At the WC level, MnRh₂Sc (#123) shows a net magnetic moment μ of 1.07 Bohr magnetons per atom.

According to MS-B86bl, Al₂MoTi₃ (#164) (-0.75% strain applied along the [0001] axis) has an atomic volume of 16.0 A^3/atom.

At the DFT-HSE06 level, Cd₅OTe₄ (#119) (under 1 GPa) shows a computed Eg^dir of 1.321 eV.

In the lab, C18H8N4O2 (C2/m) at ambient pressure shows a volume of 10.04 Å³/atom (296 K, diffraction). At the rVV10 level, C18H8N4O2 (C2/m) (at 1.5 GPa) shows an atomic volume of 9.0 A^3/atom.

According to DFT-r2SCAN, LuO₈ScTa₂ (#3) ((100) in-plane biaxial strain of +1.5%, no out-of-plane cell relaxation) has a nearest-neighbor distance averaged over all atoms of 1.979 Å, a shortest Sc–X distance (X in the first shell) of 2.133 Å and a maximum distance from Sc to its first-shell neighbors of 2.225 Å.

At the PBEsol+DMFT level, LuMnOTe₂ (#12) shows a computed VBM–CBM gap of 0.00 eV.

According to DFT-r2SCAN, Fe₄GaInNi₂ (#115) has a D(E) averaged from about 0.2 eV below to about 0.2 eV above EF of 0.519 states/eV per atom, a DOS spin polarization near EF of -32.05 % and a largest on-site spin moment of 2.885 Bohr magnetons.

According to SevenNet-l3i5 (machine-learned potential), MoPd₇ (#187) has an elastic stiffness coefficient c44 of 39.67 GPa, a νH of 0.377, a speed of sound (longitudinal, polycrystalline) of 4.571 km/s, an aggregate shear-wave velocity VS of 2.028 km/s and a Debye temperature from elastic constants of 274.0 K.

At the DFT-r2SCAN level, Ta₅W₃ (#123) (-2.4% strain applied along the [001] axis) shows a D(E) averaged from about 0.2 eV below to about 0.2 eV above EF of 0.834 states/eV per atom, a total energy per atom referenced to zero strain of 5.716 meV/atom and a uniaxial stress σ (positive in tension) of -4.774 GPa.

At the DFT-HSE06 level, KN₂Ta (#227) shows an onset energy of strong light absorption (abs. coeff. 10/μm) of 3.209 eV, a R at 589 nm of 17.12 %, a refractive index n (λ = 589 nm) of 2.412, an imaginary part of the refractive index at 589 nm of 0.000, a refractive index n (λ = 193 nm) of 1.791 and an imaginary part of the refractive index at 193 nm of 0.835.

At the DFT-HSE06 level, BiO₇SbSi₂ (#5) shows a computed Eg^dir of 3.400 eV and a median optical excitation energy of 9.158 eV.

At the AK13 level, InGa5BP7 (R3m) shows a computed VBM–CBM gap of 0.28 eV.

According to WC, Co₂W (#227) (ferromagnetic) has a net magnetic moment μ of 0.00 Bohr magnetons per atom.

At the r2SCAN+rVV10 level, MnTl12 (Im-3) shows a net magnetic moment μ of 0.32 Bohr magnetons per atom.

At the mTASK level, NaLuTe2 (P-6m2) shows a D(E) averaged from about 0.4 eV below to about 0.4 eV above EF of 0.373 states/eV per atom.

At the WC level, scheelite-type NaO4I (I41/a) (+1% biaxial strain in the (001) plane) shows a computed VBM–CBM gap of 2.09 eV.